Calculated properties

crystal & symmetry & case & method & remark & energy of formation [eV per atom] & measured \\
\hline
ZnLiKS2 & I-4m2, tetragonal & - & PBEsol+D3(BJ) & doubtful: it includes the strain energy of another functional's geometry & -1.25 & - \\
Na4HF3 & Pm-3m, cubic & - & PW91 & - & -2.11 & - \\
Sn4KP3O12 & R3c, rhombohedral & - & LAK & - & -2.20 & - \\
TiMoN & I-4m2 & - & LDA & doubtful: it includes the strain energy of another functional's geometry & -1.12 & - \\
NiPtSi2 & Pmn21, orthorhombic & - & LDA & - & -0.64 & - \\
Sr5Si2Se & P4/mmm, tetragonal & - & PBEsol & - & -0.60 & - \\
FeLiRb2F6 & P-3m1, trigonal & - & PBEsol & doubtful: it includes the strain energy of another functional's geometry & -2.73 & - \\
NbVO4 & I41md, tetragonal & - & r2SCAN+rVV10 & doubtful: it includes the strain energy of another functional's geometry & -2.87 & - \\
NiIr2Si6 & I4/mmm, tetragonal & - & PBEsol & - & -0.54 & - \\
PbZrSrBaO6 & P42/mmc, tetragonal & - & SCAN & doubtful: it includes the strain energy of another functional's geometry & -2.77 & - \\
Ni3Hf & R-3m, rhombohedral & - & r2SCAN & - & -0.50 & Ni3Hf (P63/mmc): formation enthalpy -200 kJ/mol, or -0.52 eV per atom \\
PtPdGeSi & Pmn21, orthorhombic & - & PET-OMat-S (machine-learned potential) & - & -0.53 & - \\
SiC & P-6m2, hexagonal & two-dimensional (2D) nanosheet, 1-layer slab & LAK & doubtful: it includes the strain energy of another functional's geometry & 0.19 & - \\
Nb2KRbO6 & Amm2, orthorhombic & - & PBEsol & - & -2.59 & - \\
HfSSe & P21/m, monoclinic & two-dimensional (2D) nanosheet, 1-layer slab & PET-OMat-S+D3(BJ) (machine-learned potential) & - & -1.43 & - \\
Ta2NbGe6 & C222 & - & PBE & - & -0.26 & - \\
zinc blende BN & - & - & PBE & - & -1.18 & formation enthalpy -266.9 kJ/mol (powder, 298.15 K, fluorine bomb calorimetry) \\
1T-NbSe2 & - & - & r2SCAN & doubtful: it includes the strain energy of another functional's geometry & -0.93 & - \\
Al3Ga2P3As2 & Imm2, orthorhombic & - & PBE & - & -0.49 & - \\
Ag4SO & P-43m, cubic & - & r2SCAN & - & -0.13 & - \\
B1 LiH & - & - & PBE & - & -0.41 & formation enthalpy -90.54 kJ/mol (298.15 K) \\
Al2AsSb & P3m1 & - & PBEsol & doubtful: it includes the strain energy of another functional's geometry & -0.23 & - \\
Ga4TeSe3 & - & sheet & SevenNet-0 (machine-learned potential) & - & -0.54 & - \\
InSbSe3 & R3m, rhombohedral & two-dimensional (2D) nanosheet, 1-layer slab & r2SCAN+D3(BJ) & - & -0.42 & - \\